First-principles data

Compound; Symmetry; Theory; Calculated band gap [eV]; measured
BST50; No. 225; HSE06 hybrid DFT; 3.18; BaSrTi2O6 (alloy, Pm-3m): band gap 3.46 eV (film, optical absorption edge)
ordered GaSe0.5S0.5; No. 186; HSE06@PBE; 2.05; -